Computed values

Ga3AlP3As (Cm) (+1.6% biaxial strain in the (001) plane) was studied in GFN1-xTB (tight binding), where its atomic volume equals 22.8 Å³ per atom.
Within Stillinger-Weber (force field), Cd2SSe (P3m1) (+0.5% uniaxial strain along [0001]) is found to have an atomic volume of 26.3 Å³ per atom.
Within DFT (r2SCAN), ordered BaHf0.75Zr0.25S3 (P-1) (ε_[001] = -2%, uniaxial) is found to have an atomic volume of 24.4 Å³ per atom.
rock-salt ScN (Fm-3m) was studied in DFT (LDA), where its atomic volume equals 10.8 Å³ per atom. In experiments on it, the volume is 10.94 Å³/atom (diffraction).
Within DFT-PBEsol, Pb3PSb (Pmm2) is found to have an atomic volume of 33.8 Å³ per atom.
Within DFT-PBEsol, FeCoPdNi (Pmmm) ((100) biaxial strain, ε = +1.5%) is found to have an atomic volume of 11.9 Å³ per atom.
ordered Si2.5Ge0.5N4 (Cc) was studied in PET-MAD-S 1.6 (machine-learned potential), where its atomic volume equals 10.7 Å³ per atom.
Within DFT-PBEsol, fcc Rh is found to have an atomic volume of 13.5 Å³ per atom. Measurements on it find a volume of 13.75 Å³/atom (diffraction).
Ga2NP (P3m1) was studied in DFT-PBE, where its atomic volume equals 16.1 Å³ per atom.
Mn4NiZn5 (Cmmm) was studied in DFT-PBEsol, where its atomic volume equals 12.4 Å³ per atom.
PtS2 (P-3m1) was studied in DFT (LDA), where its atomic volume equals 16.4 Å³ per atom. As measured, PtS2 (P-3m1) has a volume of 18.26 Å³/atom (diffraction).
Within DFT-PBEsol, ScGaO3 (R32) is found to have an atomic volume of 10.7 Å³ per atom.
ordered PtSn0.5Si0.5 (Pmn21) was studied in PET-OMAD-S (machine-learned potential), where its atomic volume equals 16.9 Å³ per atom.
Within PBE+D3(BJ), ZnGeN2 (P-6m2) is found to have an atomic volume of 13.0 Å³ per atom. As measured, ZnGeN2 (Pna21) has a volume of 11.40 Å³/atom (diffraction).
Within vdW-DF-cx, GaAlNSb (P3m1) is found to have an atomic volume of 18.6 Å³ per atom.
Ti3Ni3Al2 (Pm) (+2% biaxial strain in the (001) plane) was studied in DFT-PBEsol, where its atomic volume equals 13.5 Å³ per atom.